Simulation summary

According to r2SCAN, Ba₂Co₂OSe₂F₂ [I4/mmm, tetragonal] has a mean atomic volume of 18.7 A^3/atom.

At the PBEsol level, Mg₃Hf₄Zr₂ [P-1, triclinic] shows an average DOS within approximately ±0.2 eV of the Fermi level of 0.596 states/eV per atom.

According to PBEsol, Au₂InAlS₂Se₂ [C2, monoclinic] has a ΔE_f of -0.40 eV/atom.

In experiments on unstrained SrO (Fm-3m), the highest zone-centre phonon is 224.2 cm⁻¹ (TO mode). According to LDA, rock-salt SrO [Fm-3m] (-2.4% uniaxial strain along [111]) (remark: without LO-TO splitting) has a highest-frequency Γ mode without LO–TO splitting of 226 cm^-1.

At the HSE06 level, CaSn₂S₃ [P-3m1, trigonal] (cell parameters taken from CaSn₂Se₃) shows an avg. NN distance r_NN of 2.996 Å and a mean S-site bond distance (CN = 6) of 3.012 Å.

According to r2SCAN, Zr₂Co [I4/mcm, tetragonal] has an average DOS within approximately ±0.2 eV of the Fermi level of 1.044 states/eV per atom.

According to MACE-MPA-0 (machine-learned potential), TiPd [P4/mmm, tetragonal] has a maximum zone-centre vibrational frequency of the computational cell of 231.8 cm^-1.

According to r2SCAN, Ga₃AlAsSb₃ [Pmm2, orthorhombic] (ε_biax = +2.4% in the (100) plane, all other strains zero) (remark: without LO-TO splitting) has a highest-frequency Γ mode without LO–TO splitting of 317 cm^-1.

According to r2SCAN, Ti₂Ge [P4/nmm, tetragonal] has a mass per unit volume of 5.738 g/cm^3, an avg. NN distance r_NN of 2.626 Å, an a of 3.697 Å, a c lattice constant of 7.129 Å and a minimum nearest-neighbour distance for Ti of 2.614 Å.

According to PET-OMat-S (machine-learned potential), LiFeF₆ [R-3, rhombohedral] (applied [0001]–[11-20] shear of +1.8%) (remark: without LO-TO splitting) has a highest-frequency Γ mode without LO–TO splitting of 612 cm^-1.

At the mBEEF level, CaScAu2Pb2 [P-3m1] shows a ΔE_f of -0.66 eV/atom.

At the HSE06 level, Y₂In₂GaN₅ [R-3m, rhombohedral] shows a ΔE_f of -0.58 eV/atom.

According to vdW-DF-cx, PdPtAgGa [I4/mmm] (-1% biaxial strain in the (001) plane) has an average DOS within approximately ±0.2 eV of the Fermi level of 0.257 states/eV per atom.

According to r2SCAN, In₂GaAl₂N₅ [Cm, monoclinic] has an electron effective mass m* of 0.19 m₀.

According to HSE06, BaZnGeSi₂ [I-4m2, tetragonal] (remark: doubtful: it includes the strain energy of another functional's geometry) has a ΔE_f of -0.20 eV/atom.

According to HSE06, SrInS₂Cl [C2/m, monoclinic] (cell parameters taken from SrBiS₂Cl) has a theoretical lowest direct bandgap of 2.325 eV.

According to PBEsol, KBiO₂ [C2/c, monoclinic] (ε_biax = +3% in the (010) plane, all other strains zero) has a theoretical bandgap energy of 1.74 eV.

According to PET-MAD-S 1.6 (machine-learned potential), Nb4VGe [Amm2] (remark: doubtful: the cell and its end members may not have kept one structure) has a mixing energy relative to V₅Ge and Nb₅Ge in the Cmmm structure of 25.85 meV/atom.

According to HSE06, SrMoS₄ [I4₁/a, tetragonal] has a theoretical bandgap energy of 1.55 eV.

According to r2SCAN, 2H delafossite silver aluminum oxide (uniaxial [1-100] strain of +2.25%, laterally clamped) has an avg. NN distance r_NN of 1.969 Å, a smallest first-neighbour distance of aluminum of 1.921 Å and a first-shell Al bond distance (max.) of 1.949 Å.

At the HSE06 level, Sc₂Ru₃Pt [R-3m, rhombohedral] (remark: without LO-TO splitting) shows a highest-frequency Γ mode without LO–TO splitting of 295 cm^-1.

According to PET-MAD-S 1.6 (machine-learned potential), HfAuIn [F-43m, cubic] has a lowest optical phonon frequency at Γ (imaginary shown as negative) of 135.1 cm^-1.

According to HISS, FrYSe₂ [R-3m, rhombohedral] has a Debye temperature Θ_D from the average sound velocity of 206.2 K.

According to PBEsol, Ti2Ta2Ru [I4/mmm] has a ΔE_f of -0.26 eV/atom.

At the r2SCAN level, LiLaPtSn [F-43m, cubic] shows a theoretical lowest direct bandgap of 1.183 eV.

At the PBEsol level, Sc₄TiNbIn₆ [I4/mmm, tetragonal] shows a ΔE_f of -0.36 eV/atom.

According to HSE06, Sn₂PbSi₅ [P-42m, tetragonal] has a compression modulus of 68 GPa.

At the PBE0 level, ordered Si₀.₅Ge₀.₂₅Sn₀.₂₅ [Fmm2, orthorhombic] (uniaxial [001] strain of +1.5%, laterally clamped) (remark: doubtful: the k-mesh, or the interpolation on it, may be too coarse) shows an energy difference ΔE with respect to the unstrained lattice of 2.280 meV/atom and a uniaxial normal stress (compression negative) of 2.148 GPa.

According to vdW-DF-C09, ordered SrS₀.₅Te₀.₅ [P4/mmm, tetragonal] (cell parameters taken from Ba₂STe) has a lowest optical phonon frequency at Γ (imaginary shown as negative) of -42.23 cm^-1.

At the bond-order (force field) level, ordered Cd₀.₅Zn₀.₅Te [Pmm2, orthorhombic] (biaxially strained by +1% in the (001) plane) shows a mean atomic volume of 30.8 A^3/atom.

At the vdW-DF3-opt1 level, Ta₂Pd [Fmmm, orthorhombic] shows an average DOS within approximately ±0.2 eV of the Fermi level of 0.737 states/eV per atom and an average Fermi velocity of 4.730 10⁵ m/s.

According to r2SCAN, GeSi₂ [P-3m1, trigonal] (at 0.5 GPa) has a volume strain ε_V of -0.552 %.